1. silica (SiO2) [Ima2]: PBE0@PBE computed Eg (direct) 8.435 eV; vs observed: SiO2 (P42/mnm): optical gap = 8.75 eV (single crystal, 290 K, optical absorption threshold)